Benchmark for CeRhAl4Si2 (P4/mmm)

Band gap
- calculated, DFT-r2SCAN: 0.00 eV
- calculated, DFT-PBE: 0.00 eV
- measured: 0 eV (a metal, no gap)